CaYIO6 in P-31c, trigonal by HSE06 -> calculated least direct gap 4.79 eV
příbramite (CuSbSe2) in Pnma, orthorhombic by HSE06 -> calculated least direct gap 1.28 eV
InTe in P63/mmc by HSE06 -> calculated least direct gap 1.08 eV, calculated band gap with spin-orbit coupling 0.90 eV; vs measured: InTe (P63/mmc): band gap 1.8 eV (film, 2 layers, scanning tunnelling spectroscopy), band gap 2.1 eV (film, 1 layer, scanning tunnelling spectroscopy)
BeCdGe2As4 in I-4, tetragonal by HSE06 -> calculated least direct gap 1.11 eV
Ag2MgO4 in I41/a, tetragonal by HSE06 -> calculated least direct gap 2.37 eV
BaCuBr3 in Pnma by HSE06 -> calculated least direct gap 3.59 eV
AlGeTe3 in P-31m by HSE06 -> calculated least direct gap 1.81 eV
Cu2SnTe2S in Cmc21 by HSE06+D3 -> calculated least direct gap 0.67 eV, calculated band gap with spin-orbit coupling 0.52 eV, density 6.02 g/cm³, energy above competing phases 44 meV/atom
LiScSe2 in R-3m, rhombohedral by r2SCAN -> calculated least direct gap 2.27 eV
SrPbCl2F2 in P4mm, tetragonal by HSEsol -> calculated least direct gap 5.24 eV, calculated band gap with spin-orbit coupling 4.68 eV, density 5.75 g/cm³, energy above competing phases 16 meV/atom
schafarzikite-type NiSb2O4 by r2SCAN+U -> calculated least direct gap 2.44 eV, calculated band gap with spin-orbit coupling 2.42 eV
defect chalcopyrite ZnGa2Te4 in I-4, tetragonal by HSE06+D3 -> calculated least direct gap 2.02 eV, calculated band gap with spin-orbit coupling 1.34 eV, density 5.88 g/cm³, energy above competing phases -19 meV/atom; vs measured: band gap 1.35 eV (defect chalcopyrite, 298 K), density 5.67 g/cm³ (defect chalcopyrite, structure assignment uncertain)
BaCd(SeO3)2 in Pnma, orthorhombic by HSE06 -> calculated least direct gap 4.66 eV, calculated band gap with spin-orbit coupling 4.63 eV
YGaN2 in Pna21 by HSE06 -> calculated least direct gap 3.61 eV, density 5.43 g/cm³, energy above competing phases 177 meV/atom
Hg3In2Te6 in C2 by HSE06 -> calculated least direct gap 1.00 eV, calculated band gap with spin-orbit coupling 0.71 eV; vs measured: Hg3In2Te6 (defect zincblende, F-43m): band gap 0.72 eV (300 K, direct); Hg3In2Te6 (phase not stated): band gap 0.78 eV (100 K)
K2ZnI4 in P21/m, monoclinic by HSE06 -> calculated least direct gap 4.19 eV
ZnAlON in Pmc21 by HSE06+D3 -> calculated least direct gap 3.99 eV, density 4.71 g/cm³, energy above competing phases 21 meV/atom
Ag2CdSiTe4 in Pc, monoclinic by HSE06 -> calculated least direct gap 1.56 eV, calculated band gap with spin-orbit coupling 1.30 eV, density 5.66 g/cm³, energy above competing phases -17 meV/atom
Al6C3N2 in R-3m, rhombohedral by HSE06 -> calculated least direct gap 1.27 eV
double perovskite Sr2NiUO6 by HSEsol -> calculated least direct gap 3.28 eV, density 7.18 g/cm³, energy above competing phases 29 meV/atom
Ba4Nb2O9 in P63/m, hexagonal by HSE06 -> calculated least direct gap 5.22 eV, density 5.52 g/cm³, energy above competing phases -23 meV/atom
CuScS2 in P3m1, trigonal by HSE06 -> calculated least direct gap 2.76 eV, density 3.89 g/cm³, energy above competing phases -27 meV/atom; vs measured: smallest direct gap 2.3 eV (optical absorption)
Cs3ScSe3 in C2/m by HSE06 -> calculated least direct gap 3.22 eV, calculated band gap with spin-orbit coupling 3.15 eV
Mg2ScSbO6 in R3, rhombohedral by HSE06 -> calculated least direct gap 5.82 eV
ZnTiNb2O8 in C2/c by HSE06 -> calculated least direct gap 4.59 eV
Cd2ZnTe3 in Cc, monoclinic by HSE06 -> calculated least direct gap 1.70 eV
Sc4Al2O9 in P21/c by HSE06 -> calculated least direct gap 6.25 eV
Ba2Cd2(PO4)2(SeO3) in P21/c by HSE06 -> calculated least direct gap 5.65 eV
SiS2 in P21/c, monoclinic by HSE06 -> calculated least direct gap 4.29 eV
Mg2ZnTe3 in Cmc21, orthorhombic by HSE06 -> calculated least direct gap 2.97 eV, calculated band gap with spin-orbit coupling 2.68 eV
wurtzite-stannite Cu2ZnGeS4 by HSE06 -> calculated least direct gap 1.83 eV, calculated band gap with spin-orbit coupling 1.83 eV, density 4.31 g/cm³, energy above competing phases -14 meV/atom; vs measured: smallest direct gap 2.38 eV (300 K, electrolyte electroreflectance), band gap 2.04 eV (orthorhombic), density 4.35 g/cm³ (orthorhombic)
RbBiTe2 in R-3m by HSE06 -> calculated least direct gap 1.85 eV